Computed values

When Ga substituting for Be (Ga$_{Be}$) in ordered BeGeP$_{1.5}$As$_{0.5}$ [#5] (1 of 8 replaced) is calculated with HSE (remark: doubtful: it includes the strain energy of another functional's geometry), the substitution energy is 1.23 eV.

We ran PBEsol+DMFT on a neutral interstitial H atom (H$_{i}$) in NiPt$_6$W [#123] (calculated in a cell of 32 atoms) and found that its largest lasting moment of a d shell in the paramagnet is 0.760 μB and its largest instantaneous moment of a d shell is 1.038 μB.

We ran r2SCAN+D3(BJ)-ATM on Ta substituting for Ti (Ta$_{Ti}$) in HfPt$_4$Sb$_4$Ti$_2$ [#121] (1 of 8 replaced) and found that its calculated gap between filled and empty levels is 0.000 eV.

We ran r²SCAN on a neutral Ga vacancy (site 5 of 6) in Ga6N2PAs3 [P1] (24-atom cell) and found that its density of states within about 0.4 eV of the Fermi level is 0.231 states/eV per atom.

When a (010)-oriented I$_5$Na$_4$Tl surface [#71] (13.2 Å thick layer) is calculated with PET-MAD-S 1.6+D3(BJ) (machine-learned potential), the surface energy is 0.17 J/m².

We ran rMS-RPBEl on MoRh$_4$ [#139] and found that its density of states within about 0.4 eV of the Fermi level is 1.066 states/eV per atom.

We ran r²SCAN on Ru substituting for Ta in BaTa2O6 [P-31m] (16.7% Ru) and found that its calculated widest gap near the Fermi level is 1.775 eV and its calculated gap between filled and empty levels is 1.775 eV. As measured, undoped BaTa2O6 (orthorhombic) has a band gap of 4.1 eV.

We ran HSE on Ag substituting for Mg in SrMg4Y3 [P4/mmm] (1 in 16) and found that its density of states within about 0.4 eV of the Fermi level is 0.762 states/eV per atom.

We ran DFT-LDA on the (110) surface of TaWMo2 [P4/mmm] (4.5 Å film) and found that its density of states within about 0.2 eV of the Fermi level is 1.118 states/eV per atom.

We ran r2SCAN+D3(BJ) on vanadium substituting for Hf (site 2 of 3) in ordered Hf$_{0.75}$Zr$_{0.25}$S$_{1.75}$Se$_{0.25}$ [#6] (1 of 6 replaced) and found that its net spin moment of the cell is 1.062 μB and its largest spin moment on one atom is 1.257 μB.

We ran PET-OMAD-S (machine-learned potential) on C$_3$NTi$_3$V [#8] and found that its volume is 9.4 Å³ per atom.

We ran HSE on a sheet of Ag2CrBr6 [R-3] (1 layer) and found that its magnetic moment is 0.22 μB per atom.

When a neutral I antisite on the Ru site (I$_{Ru}$) in I$_3$Ru [#193] (calculated in a cell of 24 atoms) is calculated with r2SCAN+D3(BJ), the density of states within about 0.4 eV of the Fermi level is 0.679 states/eV per atom.

We ran DFT-LDA on In substituting for Sn (In$_{Sn}$) in ordered CdSnP$_{0.5}$Sb$_{1.5}$ [#5] (1 of 8 replaced) (remark: doubtful: it includes the strain energy of another functional's geometry) and found that its substitution energy is 0.04 eV.

We ran GGA-PBEsol on a neutral P vacancy defect (Vac$_{P}$) (site 5 of 6) in Al$_2$GaIn$_3$P$_6$ [#6] (24-atom cell, μ$_i$ = μ$_i$(pure element)) and found that its formation energy is 2.97 eV.

When a (11$\bar{2}$0)-oriented PbTe surface [#194] (9.0 Å thick layer) is calculated with GGA-PBEsol, the surface energy is 0.32 J/m².

We ran HISS on the (110) surface of FrRbMnF6 [F-43m] (12.5 Å film) and found that its ionization energy is 10.27 eV.

We ran r2SCAN+SOC on Pb substituting for Al (next to 4 Al, 2 Mo and 6 Ti) in Ti4MoAl3 [Cm] (1 in 15) and found that its density of states within about 0.4 eV of the Fermi level is 0.769 states/eV per atom.

When Al$_4$NiSi$_2$Y$_2$ [#139] is calculated with DFT-LDA (remark: doubtful: it includes the strain energy of another functional's geometry), the formation energy is -0.66 eV per atom.

When BV [#62] is calculated with GGA-PBEsol, the density of states within about 0.4 eV of the Fermi level is 0.301 states/eV per atom.

We ran vdW-DF3-opt1 on F substituting for S (next to 2 Cu and 2 Ge) in Cu2GeS3 [Imm2] (1 in 15) and found that its density of states within about 0.4 eV of the Fermi level is 0.264 states/eV per atom.

When Cl substituting for S (site 2 of 2) in Hf2TaS4Se2 [P-3m1] (1 in 16) is calculated with PET-OMat-S (machine-learned potential) (remark: doubtful: it includes the strain energy of another functional's geometry), the substitution energy is -0.25 eV.

We ran GGA-PBEsol on SiTaV [#129] and found that its calculated band gap is 0.00 eV.

We ran AM05 on FeNi$_4$ [#87] and found that its magnetic moment is 1.02 μB per atom. In the lab, Fe0.2Ni0.8 (alloy, Fm-3m) shows a saturation moment per atom of 1.06 μB (magnetization below 5 K).